AlPtHfLi [F-43m], Cd-on-Al substitution (Cd_Al), 1 out of 8 by r²SCAN → computed largest spacing between adjacent energy levels near the Fermi level 1.438 eV, computed occupied-unoccupied gap 0.000 eV
Al5Ga5CdO16 [Cm], Ge-on-Ga substitution (Ge_Ga) (site 3 of 4), 1 out of 5 by HSE06 → computed largest spacing between adjacent energy levels near the Fermi level 1.815 eV, computed occupied-unoccupied gap 0.333 eV, net spin magnetisation per cell 1 Bohr magnetons, maximum site-projected spin moment 0.236 Bohr magnetons
Ga5PAs2Sb2 [P1] by EV93 → computed largest spacing between adjacent energy levels near the Fermi level 0.604 eV, computed occupied-unoccupied gap 0.604 eV
Cd2MgSSe2 [Imm2], Sb-on-Se substitution (Sb_Se), 1 out of 10 by LDA (remark: doubtful) → computed largest spacing between adjacent energy levels near the Fermi level 0.290 eV
Hg3Cd3MgTe7 [Cm] by r2SCAN0 → computed largest spacing between adjacent energy levels near the Fermi level 1.661 eV, computed occupied-unoccupied gap 1.661 eV
CsInF3 [R-3], neutral In vacancy (site 1 of 2), 30-atom cell by HSE06 → computed largest spacing between adjacent energy levels near the Fermi level 2.345 eV, computed occupied-unoccupied gap 0.000 eV
BiMg7Te8 [Cm], two solute atoms near each other by r²SCAN → computed largest spacing between adjacent energy levels near the Fermi level 1.017 eV, computed occupied-unoccupied gap 1.017 eV
Zn3Cd2MgO6 [Pm], Cu-on-Cd substitution (Cu_Cd) (site 1 of 2), 1 out of 4 by HSE06 → computed largest spacing between adjacent energy levels near the Fermi level 1.691 eV, computed occupied-unoccupied gap 1.691 eV, net spin magnetisation per cell 1 Bohr magnetons, maximum site-projected spin moment 0.751 Bohr magnetons
Zn6HgCdTe8 [Cm], neutral Zn self-interstitial (Zn_i), 32 atoms per supercell by r²SCAN → computed largest spacing between adjacent energy levels near the Fermi level 0.718 eV, computed occupied-unoccupied gap 0.718 eV
LiCaAlN2 [P21/c] by HSE06 → computed largest spacing between adjacent energy levels near the Fermi level 4.024 eV, computed occupied-unoccupied gap 4.024 eV
zinc-blende ZnO, Pb-on-Zn substitution (Pb_Zn), 1 out of 16 by HSE06 → computed largest spacing between adjacent energy levels near the Fermi level 2.298 eV, computed occupied-unoccupied gap 2.298 eV; vs experiment: undoped ZnO (zinc blende, F-43m): band gap 3.27 eV
InCuSiSe4 [I-4] by HSE06 → computed largest spacing between adjacent energy levels near the Fermi level 2.151 eV, computed occupied-unoccupied gap 2.151 eV
Ga2Ru [Fddd] by revPBE0 → computed largest spacing between adjacent energy levels near the Fermi level 1.191 eV, computed occupied-unoccupied gap 1.191 eV; vs experiment: band gap 0.42 eV (thermal gap)
Sb2Se2Te [R3m], Ir-on-Sb substitution (Ir_Sb) (next to 6 Se), 1 out of 14 by HSE06 → computed largest spacing between adjacent energy levels near the Fermi level 0.490 eV, computed occupied-unoccupied gap 0.490 eV
CsLi2H3O3 [P21/m] by r2SCAN+rVV10 → computed largest spacing between adjacent energy levels near the Fermi level 5.258 eV, computed occupied-unoccupied gap 5.258 eV
TlI-type thallium monobromide by rev-vdW-DF2 → computed largest spacing between adjacent energy levels near the Fermi level 1.998 eV, computed occupied-unoccupied gap 1.998 eV; vs experiment: TlBr (cubic, Pm-3m): band gap 2.68 eV (298 K)
FeBiLa2O6 [R3], neutral Bi-on-La antisite (Bi_La) (site 2 of 2), 30 atoms per supercell by HSE06 → computed largest spacing between adjacent energy levels near the Fermi level 2.823 eV, computed occupied-unoccupied gap 2.823 eV, net spin magnetisation per cell 15 Bohr magnetons, maximum site-projected spin moment 4.196 Bohr magnetons
Al3Ga5Sb8 [Amm2] by PBEsol → computed largest spacing between adjacent energy levels near the Fermi level 0.478 eV, computed occupied-unoccupied gap 0.478 eV
wurtzite gallium monophosphide, Li-on-Ga substitution (Li_Ga), 1 out of 18 by HSE06 → computed largest spacing between adjacent energy levels near the Fermi level 2.008 eV, computed occupied-unoccupied gap 0.000 eV; vs experiment: GaP (P63mc): band gap 2.19 eV (nanostructure, film, 10 K, photoluminescence excitation)
BiTlNaCs [R3m], neutral missing Na atom (v_Na), 32 atoms per supercell by HSE06 → computed largest spacing between adjacent energy levels near the Fermi level 0.828 eV, computed occupied-unoccupied gap 0.000 eV
TaNO [C2/m] by HSE06 → computed largest spacing between adjacent energy levels near the Fermi level 3.425 eV, computed occupied-unoccupied gap 3.425 eV; vs experiment: band gap 2.03 eV (powder, optical)
V2O5 (divanadium pentoxide) [Cc], neutral missing O atom (Va_O) (site 4 of 5), 28 atoms per supercell by LC-ωPBE (remark: doubtful) → computed largest spacing between adjacent energy levels near the Fermi level 6.500 eV; vs experiment: undoped V2O5 (Pmmn): optical gap 2.31 eV (powder, diffuse reflectance)
cotunnite hafnium(IV) oxide by optB88-vdW → computed largest spacing between adjacent energy levels near the Fermi level 3.465 eV, computed occupied-unoccupied gap 3.465 eV; vs experiment: HfO2 (phase not stated): band gap 6.0 eV (gate dielectric)
Cd2MnSbO6 [C2/m] by PBEsol (remark: not the ground state) → computed largest spacing between adjacent energy levels near the Fermi level 0.472 eV, computed occupied-unoccupied gap 0.472 eV